Simulation summary

zinc-blende CdSe was studied in DFT (LDA), where its compression modulus equals 56 GPa. In experiments on CdSe (P63mc), the bulk modulus is 53.4 GPa.

fluorite-type CoSi2 was studied in DFT-PBE, where its compression modulus equals 179 GPa. Experiment gives CoSi2 (Fm-3m) a bulk modulus of 158 GPa (298 K, 660 A film on Si(100), from fitted C11 and C12, Brillouin scattering).

Within PET-OMAD-S (machine-learned potential), Hg2HfSe4 in #82 is found to have a compression modulus of 24 GPa.

Within DFT (r2SCAN), Hg3SSe2 in #119 is found to have a compression modulus of 52 GPa.

Within MACE-MPA-0+D3(BJ) (machine-learned potential), Mn2SeTe in #21 (remark: doubtful) is found to have a compression modulus of 40 GPa.

Within PET-OMat-S (machine-learned potential), ZnSnAs2 in #122 (on the lattice of ZnGeAs2) is found to have a compression modulus of 87 GPa.

Be12Zr in #139 was studied in PET-OMat-S (machine-learned potential), where its compression modulus equals 118 GPa.

beta-tin Si was studied in PET-OMAD-S (machine-learned potential), where its compression modulus equals 112 GPa. As measured, Si (diamond, Fd-3m) has a bulk modulus of 98.8 GPa.

In2Mn2N3Cl3 in #187 was studied in PET-OMat-S (machine-learned potential), where its compression modulus equals 66 GPa.

Within MACE-MPA-0+D3(BJ) (machine-learned potential), Al2TeSe in #160 is found to have a compression modulus of 30 GPa.

BaGeO3 in Amm2 was studied in DFT-PBEsol, where its compression modulus equals 73 GPa.

Within PET-OMAD-S (machine-learned potential), Au2In3Bi in #160 is found to have a compression modulus of 65 GPa.

FeCoO2 in P3m1 was studied in MACE-MPA-0 (machine-learned potential), where its compression modulus equals 173 GPa.

Ba2AlTaO6 in #225 (started as R-3) was studied in RPBE, where its compression modulus equals 149 GPa.

MgLiSn in #216 was studied in PET-OMAD-S (machine-learned potential), where its compression modulus equals 35 GPa.

hcp Cu was studied in EAM (force field), where its compression modulus equals 130 GPa. When Cu (fcc, Fm-3m) is measured, the bulk modulus is 140 GPa.